revPBE run on HfTaNbC3 (space group P3m1) finished: electronic density of states near the Fermi level (within about 0.4 eV) = 0.293 states/eV per atom
PET-OMAD-S (machine-learned potential) run on YC6 (space group P63/mmc), neutral C interstitial, 42-atom cell, C-rich finished: defect formation energy = 2.4 eV
GGA-PBE run on antiferrodistortive SrTiO3(100), 5.5 Å film finished: E_vac − E_CBM = 2.3 eV; vs lab value: SrTiO3 (perovskite, Pm-3m): electron affinity 4.1 eV
r2SCAN+D3(BJ) run on Sn2PtSSe5 (space group Cm, no. 8), sheet, 2 layers (remark: doubtful) finished: E_vac − E_CBM = 4.6 eV
r2SCAN+rVV10 run on Mg6Zn2BN (space group P4/mmm, no. 123) finished: electronic density of states near the Fermi level (within about 0.4 eV) = 0.365 states/eV per atom
DFT-LDA run on InGa2As2Sb (space group P3m1), Se substituting for Sb, 1 in 4 finished: electronic density of states near the Fermi level (within about 0.4 eV) = 0.127 states/eV per atom
PBEsol0 run on Mg4ZnO5 (space group R-3m) finished: calculated largest energy gap near the Fermi level = 5.984 eV, calculated HOMO-LUMO gap = 5.984 eV
r2SCAN meta-GGA run on In2GaAlAs3P (space group Cm) (remark: doubtful: it includes the strain energy of another functional's geometry) finished: energy relative to the composition-weighted average of In2GaAlAs4 and In2GaAlP4 in their Cm forms = 5.155 meV per atom
vdW-DF-cx run on VCrSe2(10-10) (space group P-3m1, no. 164), 6.3 Å film (remark: not the ground state) finished: net spin moment = 0.9 Bohr magnetons per atom
MACE-MPA-0 (machine-learned potential) run on orthorhombic Ti3Sn finished: average volume per atom = 18 Å^3/atom
GGA-PBEsol run on zinc-blende SiSn, neutral V_{Sn}, 32-atom cell, Sn-rich (remark: doubtful) finished: defect formation energy = 3.5 eV
GGA-PBE run on tetragonal WSi2(101) (space group I4/mmm, no. 139), 6.0 Å film finished: work function = 5.0 eV; vs lab value: WSi2 (I4/mmm): work function 4.7 eV (approximate mid-value of reported values)
HSE06@PBE run on vacancy-ordered double perovskite Rb2TeCl6 (space group Fm-3m), (111) surface, 12.2 Å film finished: calculated direct gap Eg,dir = 3.634 eV
PET-OMAD-S (machine-learned potential) run on Ge-IV finished: average volume per atom = 21 Å^3/atom; vs lab value: Ge (Fd-3m): volume 22.64 Å³/atom (298 K, diffraction)
GGA-PBE run on phenacite-type Ge3N4, neutral V_{N} (site 2 of 2), 28-atom cell (remark: doubtful: the moment doesn't fit the electron count, so bands are partly filled on this k-mesh) finished: net μ_spin per cell = 0.519 Bohr magnetons, highest spin moment of any atom = 0.065 Bohr magnetons
GGA-PBEsol run on CoNi2Si6 (space group Immm, no. 71) finished: average volume per atom = 13 Å^3/atom
GGA-PBEsol run on In4GaSb5 (space group R3m, no. 160), neutral V_{Sb} (site 2 of 5), 30-atom cell, from the pure elements finished: defect formation energy = 2.2 eV
HSE06 hybrid DFT run on PtS2 (space group P-3m1, no. 164), sheet, 1 layer finished: E_vac − E_CBM = 4.4 eV
SevenNet-l3i5 (machine-learned potential) run on CePt2Si2(100) (space group P4/nmm, no. 129), 8.4 Å film finished: surface energy per unit area = 1.2 J/m^2
r2SCAN meta-GGA run on Ga3P2As (space group I-4m2, no. 119), neutral V_{Ga} (next to 4 P), 30-atom cell, from the pure elements (remark: doubtful: it includes the strain energy of another functional's geometry) finished: defect formation energy = 4.7 eV
WC run on NbTaMo2(110) (space group Fm-3m, no. 225), 9.0 Å film (remark: doubtful: it includes the strain energy of another functional's geometry) finished: surface energy per unit area = 2.9 J/m^2
r2SCAN meta-GGA run on TiPdSi2(010) (space group Pmn21, no. 31), 11.4 Å film finished: electronic density of states near the Fermi level (within about 0.2 eV) = 0.548 states/eV per atom
vdW-DF-C09 run on Cs2FI (space group P4/mbm, no. 127) finished: average volume per atom = 38 Å^3/atom
GGA-PBEsol run on Al(110) (space group Fm-3m, no. 225), 8.5 Å film finished: work function = 4.0 eV; vs lab value: work function 4.3 eV (fcc, (110) face, ultraviolet photoemission)
HSE03 run on CaCl2 (space group R-3m) finished: calculated largest energy gap near the Fermi level = 6.484 eV, calculated HOMO-LUMO gap = 6.484 eV; vs lab value: CaCl2 (Pnnm): band gap 10.5 eV (single crystal, XPS and quantum yield)
GGA-PBEsol run on double perovskite Ba2MnMoO6 (space group Fm-3m), Rb substituting for Ba, 25% Rb finished: electronic density of states near the Fermi level (within about 0.4 eV) = 0.295 states/eV per atom, spin polarisation near the Fermi level = 7.21 %, net μ_spin per cell = 6.037 Bohr magnetons, highest spin moment of any atom = 3.023 Bohr magnetons
r2SCAN meta-GGA run on Zr2FeB2 (space group P4/mbm, no. 127) finished: electronic density of states near the Fermi level (within about 0.4 eV) = 0.384 states/eV per atom, spin polarisation near the Fermi level = 11.26 %, highest spin moment of any atom = 1.000 Bohr magnetons
r2SCAN meta-GGA run on GaSe, neutral Ga_{Se} in a sheet, 36-atom cell (remark: doubtful) finished: work function = 5.0 eV
r2SCAN meta-GGA run on thortveitite (Sc2Si2O7) (space group C2/m, no. 12), (110) surface plane, 10.1 Å film finished: calculated direct gap Eg,dir = 4.880 eV
GGA-PBE run on Ni2B (space group I4/mcm, no. 140), neutral V_{B}, 24-atom cell, Ni-rich finished: defect formation energy = 0.4 eV
PBE+D3(BJ) run on BiSb3Se2Te4 (space group Pm, no. 6), sheet, 1 layer (remark: doubtful) finished: E_vac − E_CBM = 4.1 eV
r2SCAN+D3(BJ) run on Hf2Zr3S10 (space group C2/m) (remark: doubtful: differences from other cells or methods may come from unequal k-meshes, smearings or other settings) finished: CBM effective mass = 0.67 mₑ